Crystal & Space group & System & Functional & Result & experiment \\
\hline
YCu & Pm3̄m & - & GGA-PBE & Poisson's ratio (Voigt–Reuss–Hill average) 0.286; isotropic aggregate V_P 4.469 km s⁻¹; polycrystalline transverse sound velocity 2.446 km s⁻¹; elastic-constant Debye temperature T_D 294.5 K & Poisson's ratio = 0.3 (from measured elastic constants); YCu (Pnma): Debye temperature = 260 K (calorimetric, calorimetry 2-80 K) \\
RuMoCSi & P3m1 & - & r²SCAN & enthalpy of formation 0.03 eV atom⁻¹ & - \\
BeTe & F-43m & -0.5% uniaxial strain along [111] & GGA-PBEsol & volume 22.0 Å^3/atom & - \\
rutile SnO2 & P42/mnm & started as rutile & GGA-PBEsol & elastic constant C33 406.3 GPa; elastic constant C44 89.64 GPa; Poisson's ratio (Voigt–Reuss–Hill average) 0.301 & C33 = 449.6 GPa (cassiterite (rutile structure), 298 K), C44 = 103.1 GPa (single crystal, 300 K), Poisson's ratio = 0.29 (298 K) \\